First-principles data

crystal & symmetry & case & experiment & theory & remark & result \\
\hline
tetragonal tantalum disilicide & I4/mmm, no. 139 & (001) surface, d$_{slab}$ = 4.1 Å & - & PET-OMAD-S (machine-learned potential) & - & specific surface energy 2.07 J/m² \\
orthorhombic WTa2CN2 & #38 & (010) facet, 13.2 Å film & - & MACE-MPA-0 (machine-learned potential) & - & specific surface energy 2.37 J/m² \\
tetragonal CoIr & P4/mmm, no. 123 & - & - & DFT (PBEsol) & - & near-Fermi-level density of states (DOS, window half-width ≈ 0.4 eV) 1.336 states/eV per atom; spin polarisation near the Fermi level -6.15 %; modulus of rigidity (Hill average) 188.8 GPa; modulus of elasticity (Hill average) 473.5 GPa; largest atomic spin magnetic moment 0.814 μ_B; ν (Hill average) 0.254 \\
orthorhombic Fe$_7$WNi$_2$ & Amm2, no. 38 & - & - & DFT (PBEsol) & - & cell volume per atom 11.3 Å³/atom \\
trigonal SrGeTeS$_6$ & P312, no. 149 & (11-20) surface, d$_{slab}$ = 9.5 Å & - & DFT (PBEsol) & doubtful: the cells may differ in a second way, such as a distortion that only some of them made, so their differences needn't come from the stated change & vacuum work function 5.48 eV \\
anatase-type tin dioxide & I4$_1$/amd, no. 141 & substitutional arsenic impurity at the oxygen site, site fraction 1/20 & - & DFT (PBEsol) & - & net μ$_{spin}$ per cell 1 μ_B; largest atomic spin magnetic moment 0.378 μ_B \\
orthorhombic MgZn$_3$O$_4$ & Amm2, no. 38 & - & - & SevenNet-l3i5 (machine-learned potential) & - & formation energy from the elements -1.73 eV atom⁻¹ \\
chalcopyrite copper gallium diselenide & - & substitutional magnesium impurity at the copper site, -1.6% (001) epitaxial strain, dopant fraction 1/8 & - & PET-OMat-S (machine-learned potential) & - & energy of substitution -0.97 eV \\
tetragonal AgCuIn$_4$ & I422, no. 97 & - & - & vdW-DF2 & - & near-Fermi-level density of states (DOS, window half-width ≈ 0.2 eV) 0.427 states/eV per atom \\
rhombohedral HfVH$_4$ & R-3m, no. 166 & - & - & WC & - & near-Fermi-level density of states (DOS, window half-width ≈ 0.4 eV) 0.502 states/eV per atom; spin polarisation near the Fermi level 5.44 %; largest atomic spin magnetic moment 0.428 μ_B \\
tetragonal TiTaRu$_2$ & P4/mmm, no. 123 & (110) surface, d$_{slab}$ = 4.3 Å & - & rev-vdW-DF2 & - & near-Fermi-level density of states (DOS, window half-width ≈ 0.2 eV) 0.829 states/eV per atom \\
CsCl-type MnRh & - & (110) surface, d$_{slab}$ = 12.5 Å & - & SevenNet-0 (machine-learned potential) & - & specific surface energy 1.51 J/m² \\
monoclinic SnGe$_5$Se$_6$ & Pm, no. 6 & - & - & DFT (PBEsol) & - & cell parameter a 4.030 Å; b 11.93 Å; c lattice constant 5.687 Å \\
NbMoSe4 & Pmma & sheet, 1 layer & - & DFT-LDA & - & vacuum work function 5.86 eV \\
C49 titanium disilicide & - & - & - & DFT-LDA & - & near-Fermi-level density of states (DOS, window half-width ≈ 0.2 eV) 0.261 states/eV per atom \\
cubic CsRbSnI$_6$ & F-43m, no. 216 & - & - & DFT (PBEsol) & - & formation energy from the elements -1.10 eV atom⁻¹ \\
monoclinic Al$_3$FeCo & Cm, no. 8 & - & - & DFT (PBE) & - & D$_{calc}$ 5.064 g/cm3; nearest-neighbor distance averaged over all atoms 2.472 Å; avg. distance from Fe to its 8 NNs 2.534 Å; avg. distance from Al to its 8 NNs 2.572 Å \\
HfTiN2 & P4/mmm & (110) surface, 6.6 Å film & - & DFT (PBEsol) & - & near-Fermi-level density of states (DOS, window half-width ≈ 0.2 eV) 0.414 states/eV per atom \\
CrSiTe3 & - & sheet & - & DFT (PBEsol) & - & E$_{vac}$ − E$_{CBM}$ 4.57 eV \\
B2 ZnAu & - & neutral zinc on the gold site, 32-site supercell & - & DFT (PBEsol) & - & near-Fermi-level density of states (DOS, window half-width ≈ 0.4 eV) 0.231 states/eV per atom \\
In2AlAs3 & I-4m2 & (100) surface, 4.3 Å film & - & RPBE+D3 & - & valence band maximum below the vacuum level 5.17 eV \\
tetragonal CdZn$_2$S$_3$ & I-4m2, no. 119 & - & - & PBE+rVV10L & - & calculated bandgap 1.47 eV \\
barite-type KO$_4$Cl & - & (001) surface, d$_{slab}$ = 11.2 Å & - & DFT (PBE) & - & E$_{vac}$ − E$_{CBM}$ 1.94 eV \\
Rh2O3 & R-3c & (0001) surface, 9.4 Å film & bulk Rh2O3 (corundum, R-3c): optical gap = 1.22 eV (298 K, indirect, reflectance) & DFT (PBE) & - & calculated bandgap 0.43 eV \\
tetragonal lead(II) oxide & P4/nmm, no. 129 & sheet, layer count 1 & - & rVV10 & - & formation energy from the elements -1.13 eV atom⁻¹ \\
MoCoSi & F-43m & - & - & r2SCAN meta-GGA & - & near-Fermi-level density of states (DOS, window half-width ≈ 0.2 eV) 1.033 states/eV per atom; Fermi-surface average of v$_F$ 1.917 10⁵ m/s; spin polarisation near the Fermi level 86.72 %; largest atomic spin magnetic moment 0.505 μ_B \\
monoclinic MoReS$_4$ & Cc, no. 9 & - & - & r2SCAN+D3(BJ) & - & cell parameter a 12.75 Å; b 6.369 Å; c lattice constant 5.468 Å; D$_{calc}$ 6.410 g/cm3; nearest-neighbor distance averaged over all atoms 2.376 Å; ∠(a, c) of the conventional cell 106.7 degrees \\
tetragonal ZnSn$_3$O$_4$ & I4mm, no. 107 & sheet, 3-layer & - & r2SCAN+D3(BJ)-ATM & - & direction-averaged hole mass m$_h$ (harmonic mean) 0.918 m0 \\
L10 NiFe & P4/mmm & - & - & DFT-LDA & doubtful: it includes the strain energy of another functional's geometry & formation energy from the elements -0.02 eV atom⁻¹ \\
GaAl3N4 & P3m1 & neutral Ga interstitial, under +3% of biaxial strain in the (0001) plane, 32-atom cell & GaAl3N4 (alloy, P63mc): band gap = 5.2 eV (film, doped, 295 K, photoluminescence) & DFT (PBEsol) & - & calculated largest gap near E$_F$ 1.325 eV; calculated energy gap between occupied and unoccupied states 0.000 eV \\
Ga2AlPAs2 & I-4m2 & (100) surface, 4.0 Å film & - & DFT (PBEsol) & - & nearest-neighbor distance averaged over all atoms 2.351 Å; distance between the top and bottom atomic planes of the slab 3.222 Å; min. internuclear distance 2.282 Å \\
cubic CoNi$_3$Si$_8$ & Pm-3m, no. 221 & neutral interstitial cobalt, 24-site supercell, all Δμ = 0 relative to the elemental phases & - & DFT-LDA & doubtful: it includes the strain energy of another functional's geometry & E$_f$ -0.18 eV \\